Simulation summary

With DFT-r2SCAN, we obtain for CuPt-ordered AlAs2Ga (uniaxial ε_[0001] = +1.5%, ε⊥ = 0) an average electron effective mass of 0.08 m_e.
Calculations on NbO6Rb2Ta (Pmm2) with DFT-PBE (remark: doubtful) yield an average electron effective mass of 0.51 m_e.
Calculations on O4SiSn (C2/m) (+1% equibiaxial strain in (100)) with DFT-PBEsol yield an average electron effective mass of 0.56 m_e.
With DFT-PBEsol, we obtain for rock-salt AgCl (Fm-3m) (uniaxial ε_[110] = +1.5%, ε⊥ = 0) an average electron effective mass of 0.25 m_e. When unstrained AgCl (Fm-3m) is measured, the electron mass is 0.3988 m_e (cyclotron resonance).